DFT results

La2Ga2TeSe3 [Pm] by PBEsol -> volume per atom 24.9 Å^3/atom
RbScO₂ [P6₃/mmc, #194], +2% uniaxial strain along [1-100] by r2SCAN -> computed minimum direct band gap 4.372 eV
marcasite-type FeSe2 [Pnnm], at 2 GPa by r2SCAN -> bulk modulus B0 135 GPa [lab value: FeSe2 (marcasite-type orthorhombic, Pnnm) at ambient pressure: bulk modulus = 121.6 GPa (single crystal, 300 K, single-crystal X-ray microdiffraction in diamond anvil cell)]
CaLiAs [I4/mmm, #139] by PBEsol -> density of electronic states g(E) within roughly 0.2 eV on either side of the Fermi level 0.192 states/eV per atom, GH 26.81 GPa, Young's modulus (Voigt–Reuss–Hill average) 66.85 GPa, single-crystal elastic constant C11 88.92 GPa, single-crystal elastic constant C12 33.92 GPa, single-crystal elastic constant C13 13.85 GPa
BaCaAu₂Ag₂ [P3̄m1, #164], at 4 GPa by LDA -> volume per atom 22.3 Å^3/atom
TiTa₃V₂N₆ [R32, #155] by PET-OMat-S (machine-learned potential) -> volume per atom 9.9 Å^3/atom
ZnO2 [Pa-3], -3% biaxial strain in the (001) plane by AM05 -> volume per atom 9.4 Å^3/atom
AgAl [P2/m, #10] by PBEsol -> electron-phonon coupling parameter 0.399, mean free path of electrons at 300 K 11.94 nm
Nb₃Pd [P4/mmm, #123] by PBEsol -> formation energy -0.12 eV atom⁻¹
ordered Sc₀.₆₂₅Ga₀.₃₇₅N [Pmmm, #47] by evGW@r2SCAN -> computed band gap 1.88 eV
Ti2Au [I4/mmm] by r2SCAN -> calculated density 9.538 g/cc, avg. NN distance rNN 2.824 angstrom, a-axis lattice constant 3.020 angstrom, c lattice constant 11.17 angstrom, mean bond length between the Au site and its 12 nearest neighbours 2.902 angstrom
Zr₂AgAl [P4/mmm, #123] by PBEsol -> orientationally averaged ρλ figure of merit 10.89 10⁻¹⁶ Ω m², basal-plane ρλ 8.762 10⁻¹⁶ Ω m², bulk resistivity × MFP, c direction 21.17 10⁻¹⁶ Ω m², Poisson's ratio (Hill) 0.307, polycrystalline P-wave velocity 5.084 km/s, shear sound speed (polycrystalline) 2.683 km/s